First-principles data

1. Ca2ZnTe (Fm-3m): r²SCAN+rVV10 minimum principal-axis plasma energy ħω_p,min 5.65 eV, planar-surface αs 37 %, plasmonic quality factor −ε1/ε2 at 633 nm 0.78, reflectivity R(λ = 633 nm) 57 %, daylight transmittance at a film thickness of 10 nm 61 %, difference in reflectivity between polarization directions at a wavelength of 633 nm 0 points
2. hexagonal AgBa₂PH₂ (P6₃/mmc): r2SCAN formation energy -0.74 eV per atom
3. orthorhombic CuBaSbSe₃ (Cmcm): HSE06 calculated energy band gap 1.16 eV
4. ZrNiSiH (P3m1): r2SCAN total magnetic moment per atom 0.00 μB per atom
5. orthorhombic GaMgF₅ (C222₁): r²SCAN+rVV10 static εr 6.1
6. trigonal CuMgScP₂ (P3m1): r2SCAN total magnetic moment per atom 0.00 μB per atom
7. NbO2F (Cc): HSE06 calculated energy band gap 4.01 eV; vs lab value: NbO2F (alloy, Pm-3m): band gap 3.1 eV (diffuse reflectance)
8. monoclinic ReV₂LiO₉ (P2): r2SCAN clamped-ion dielectric permittivity ε(∞) 3.57, minimum optical vibrational frequency 71 cm^-1, maximum zone-center phonon frequency with LO-TO splitting 1060 cm^-1, largest principal refractive index 2.06, largest principal Born effective charge of V 6.94 e
9. orthorhombic BiSeCl (Pnma): r²SCAN+rVV10 formation energy -0.75 eV per atom
10. tetragonal Cu₆CsP₂ (P4/mmm): r²SCAN+rVV10 net transport spin polarization along the majority-spin direction 0.0 %, rms electron velocity at the Fermi level 6.00 10⁵ m/s, smallest principal value of the plasma frequency tensor 0.88 eV, ρλ product 16.9 10⁻¹⁶ Ω m², best-axis ρλ product 11.4 10⁻¹⁶ Ω m², resistivity–mean free path product along the least favorable axis 372.2 10⁻¹⁶ Ω m²
11. double perovskite NbHoBa₂O₆: r2SCAN (remark: 4f moments left out) total magnetic moment per atom 0.00 μB per atom
12. Tl4HgI2Br4 (P4/mnc): r²SCAN+rVV10 calculated energy band gap 1.80 eV